First-principles data

Compound  Symmetry  Case  Method  Remark  Result  observed
ordered TiSe<sub>0.5</sub>S<sub>0.5</sub>  Imm2, orthorhombic  -  PBEsol  -  DOS within ~0.2 eV of E<sub>F</sub> 0.190 states/eV per atom  -
InGaSe2  P-3m1  sheet, 3 layers  HSE06@PBE  -  calculated band gap E<sub>g</sub> 1.46 eV  -
Ti<sub>2</sub>PbBaO<sub>6</sub>  I4mm, tetragonal  -  BLYP  -  calculated largest eigenvalue gap in the neighborhood of the Fermi level 1.990 eV; calculated HOMO-LUMO energy gap ΔE<sub>HL</sub> 1.990 eV  -
α-boron  R-3m, rhombohedral  Vac<sub>B</sub><sup>×</sup> (7-fold site), 48-atom cell, μ<sub>i</sub> = μ<sub>i</sub>(pure element)  r2SCAN  -  formation energy 3.27 eV  -
AuPd  R-3m, rhombohedral  (11-20) face, thickness t = 4.2 Å  EAM (force field)  -  E<sub>surf</sub> 1.47 J/m^2  -
VNb  Cmmm, orthorhombic  (100) face, thickness t = 9.6 Å  PBE  -  work function φ 3.60 eV  -
Ge5S2Te3  Cm  (010) surface, 8.0 Å film  PBEsol  -  average nearest-neighbour interatomic distance 2.578 angstrom; height difference between the highest and lowest nuclei in the film 6.480 angstrom; smallest interatomic separation 2.425 angstrom  -
hexagonal diamond Sn  P63/mmc  -  PBEsol  -  V/N 34.6 Å3/atom  Sn (I41/amd): volume = 27.05 Å³/atom (diffraction)
MoWS<sub>2</sub>Se<sub>2</sub>  P3m1, trigonal  Br<sub>S</sub> (next to 3 Mo), 1/8 substitution  r2SCAN  doubtful  total spin moment m<sub>s</sub> of the cell 0.080 Bohr magnetons; maximum local spin moment 0.024 Bohr magnetons  -
WTiC  P3m1, trigonal  -  PBE  -  DOS within ~0.2 eV of E<sub>F</sub> 0.320 states/eV per atom; average band velocity magnitude at E<sub>F</sub> 2.229 10⁵ m/s  -
InGaSeTe  P3m1  sheet, 1 layer  r2SCAN  doubtful  ionisation energy 6.17 eV  -
Zn<sub>2</sub>CdMgO<sub>4</sub>  Amm2, orthorhombic  (010) face, thickness t = 4.0 Å  PBE  -  work function φ 5.61 eV  -